{"compound": "AlN", "space_group": "F-43m", "system": "-0.8% biaxial strain in the (001) plane", "measured": "unstrained AlN (P63mc): volume 10.43 Å³/atom (diffraction)", "method": "PBEsol", "cell volume per atom [Å^3/atom]": 10.4}
{"compound": "Cu2PbO2", "space_group": "C2/c, #15", "system": "-1.5% biaxial strain in the (010) plane", "measured": "unstrained Cu2PbO2 (C2/c): band gap 1.7 eV (powder, optical measurement)", "method": "LDA", "calculated energy gap [eV]": 0.39}
{"compound": "NaLa2VO6", "space_group": "C2/m, #12", "method": "PBE+U", "net magnetization [μB per atom]": 0.00}
{"compound": "ordered Sn0.25Si0.25Ge0.5", "space_group": "P-4m2, #115", "method": "HSE06", "calculated energy gap [eV]": 0.60}
{"compound": "SnS", "space_group": "P63/mmc", "measured": "SnS (Pnma): volume 24.54 Å³/atom (diffraction)", "method": "LDA", "cell volume per atom [Å^3/atom]": 23.0}
{"compound": "GeBiSbTe4", "space_group": "C2/m, #12", "system": "-2% biaxial strain in the (001) plane", "method": "r2SCAN", "remark": "doubtful: the average over energy may be far from the value at the Fermi level itself, and can even change the other way", "DOS near EF (about ±0.4 eV) [states/eV per atom]": 0.411}
{"compound": "Al3As2Sb", "space_group": "P3m1, #156", "method": "r2SCAN", "remark": "without LO-TO splitting", "maximum zone-center phonon frequency (no LO-TO splitting) [1/cm]": 375}
{"compound": "SnWO5", "space_group": "Pmn21", "method": "MACE-MPA-0 (machine-learned potential)", "lowest optical-branch frequency at the BZ center (negative for an imaginary mode) [1/cm]": 31.04}
{"compound": "CSi11", "space_group": "Cm", "method": "PBE", "DOS near EF (about ±0.4 eV) [states/eV per atom]": 0.059}
{"compound": "rock salt SrS", "system": "+2.4% biaxial strain in the (110) plane", "method": "PBE", "elastic strain energy [meV/atom]": 9.226, "mean in-plane stress σ∥ (positive = tensile) [GPa]": 2.223}
{"compound": "Ru2PtNiGe4", "space_group": "Pm", "method": "PBE", "shortest Ge–neighbor distance in the first coordination shell [angstrom]": 2.409, "distance from germanium to the furthest atom in its first coordination sphere [angstrom]": 2.901}
{"compound": "ordered Hf0.5Ti0.5C", "space_group": "Cmmm, #65", "method": "PBEsol", "density [g/cc]": 8.941, "mean distance to the closest neighbouring atom [angstrom]": 2.174, "length of lattice vector a [angstrom]": 3.241, "cell length b [angstrom]": 4.837, "cell length c [angstrom]": 5.932, "mean distance d_avg of the 12 nearest atoms from the C site [angstrom]": 2.642}
{"compound": "TiMoN2", "space_group": "P-6m2, #187", "system": "P-6m2 order with 12% unlike pairs", "method": "PBE", "cell volume per atom [Å^3/atom]": 9.9}
{"compound": "Fe9Pt2Pd", "space_group": "P4/mmm, #123", "method": "EAM (force field)", "C44 [GPa]": 85.60, "Poisson's ratio (Voigt–Reuss–Hill average)": 0.398, "longitudinal wave velocity of the polycrystalline aggregate [km/s]": 4.134, "transverse acoustic velocity vT in polycrystalline form [km/s]": 1.704, "Debye temperature (elastic) [K]": 249.6}
{"compound": "MgZnSi2O6", "space_group": "R3, #146", "method": "PBEsol", "cell volume per atom [Å^3/atom]": 8.9}
{"compound": "CuPt-ordered InP0.5As0.5", "space_group": "R3m, #160", "system": "-2% biaxial strain in the (0001) plane", "method": "PBEsol", "length of lattice vector a [angstrom]": 4.139, "cell length c [angstrom]": 20.95, "density [g/cc]": 5.378, "mean distance to the closest neighbouring atom [angstrom]": 2.548, "shortest In–neighbor distance in the first coordination shell [angstrom]": 2.537, "distance from indium to the furthest atom in its first coordination sphere [angstrom]": 2.620}
{"compound": "Al2B2N3P", "space_group": "Pmm2, #25", "method": "SCAN", "calculated energy gap [eV]": 1.88}
{"compound": "NbWMoS6", "space_group": "Cm", "system": "+2% biaxial strain in the (100) plane", "method": "PBE+D3(BJ)", "length of lattice vector a [angstrom]": 11.87, "cell length b [angstrom]": 3.276, "cell length c [angstrom]": 9.658, "density [g/cc]": 5.835, "mean distance to the closest neighbouring atom [angstrom]": 2.409, "shortest W–neighbor distance in the first coordination shell [angstrom]": 2.390}
{"compound": "Al7As4Sb3", "space_group": "R3m, #160", "system": "+0.5% biaxial strain in the (0001) plane", "method": "optB88-vdW", "CBM effective mass [mₑ]": 0.09}
{"compound": "PtAgCuAl", "space_group": "Pmmm, #47", "system": "+2.4% uniaxial strain along [001]", "method": "PBE", "length of lattice vector a [angstrom]": 3.596, "cell length b [angstrom]": 3.884, "cell length c [angstrom]": 4.279, "density [g/cc]": 10.93, "mean distance to the closest neighbouring atom [angstrom]": 2.647, "shortest Cu–neighbor distance in the first coordination shell [angstrom]": 2.647}
{"compound": "LiCr2InF8", "space_group": "I422, #97", "system": "-1.2% biaxial strain in the (001) plane", "method": "PBE", "length of lattice vector a [angstrom]": 5.231, "cell length c [angstrom]": 10.49, "density [g/cc]": 4.370, "mean distance to the closest neighbouring atom [angstrom]": 2.031, "shortest In–neighbor distance in the first coordination shell [angstrom]": 2.231, "distance from indium to the furthest atom in its first coordination sphere [angstrom]": 2.231}
{"compound": "Al2NP", "space_group": "R3m", "system": "+1% uniaxial strain along [1-100]", "method": "PBEsol", "calculated energy gap [eV]": 0.00}
{"compound": "BaMnAu2", "space_group": "P4/mmm", "system": "-1% biaxial strain in the (110) plane", "method": "PBEsol", "net magnetization [μB per atom]": 1.05}
{"compound": "Sn2GeSi3N8", "space_group": "Pm", "system": "+1.2% uniaxial strain along [001]", "method": "r2SCAN", "length of lattice vector a [angstrom]": 7.872, "cell length b [angstrom]": 3.095, "cell length c [angstrom]": 8.052, "density [g/cc]": 4.819, "mean distance to the closest neighbouring atom [angstrom]": 1.811, "shortest N–neighbor distance in the first coordination shell [angstrom]": 1.736}
{"compound": "SnGeSeTe", "space_group": "R3m, #160", "method": "MACE-MPA-0 (machine-learned potential)", "ΔHf [eV per atom]": -0.27}
{"compound": "rock-salt ScS", "space_group": "Fm-3m", "measured": "volume 17.23 Å³/atom (diffraction)", "method": "PBEsol", "cell volume per atom [Å^3/atom]": 17.0}
{"compound": "ScLaO3", "space_group": "C2/c", "method": "LDA", "remark": "doubtful: it includes the strain energy of another functional's geometry", "ΔHf [eV per atom]": -3.85}
{"compound": "eta-AuSn4", "space_group": "Ccce, #68", "measured": "AuSn4 (Aea2): volume 24.84 Å³/atom (diffraction)", "method": "PBEsol", "cell volume per atom [Å^3/atom]": 24.9}
{"compound": "scheelite-type AgTcO4", "space_group": "I41/a, #88", "measured": "a = 5.319, c = 11.875 Å (scheelite, X-ray diffraction)", "method": "PBEsol", "density [g/cc]": 5.721, "mean distance to the closest neighbouring atom [angstrom]": 1.844, "length of lattice vector a [angstrom]": 5.258, "cell length c [angstrom]": 11.33, "mean distance d_avg of the 8 nearest atoms from the Ag site [angstrom]": 2.496}
{"compound": "VMn2Tl", "space_group": "Fm-3m", "method": "PBEsol", "remark": "doubtful", "ΔHf [eV per atom]": 0.35}
{"compound": "TaWCo6", "space_group": "P-6m2", "system": "-1.2% biaxial strain in the (11-20) plane", "method": "MACE-MPA-0 (machine-learned potential)", "elastic strain energy [meV/atom]": 4.843, "mean in-plane stress σ∥ (positive = tensile) [GPa]": -5.444}
{"compound": "MnCr2O4", "space_group": "I41md, #109", "system": "+1.5% biaxial strain in the (100) plane", "method": "PBEsol", "largest local spin magnetic moment μ_spin [μ_B]": 4.218, "elastic strain energy [meV/atom]": 3.468, "mean in-plane stress σ∥ (positive = tensile) [GPa]": 3.841}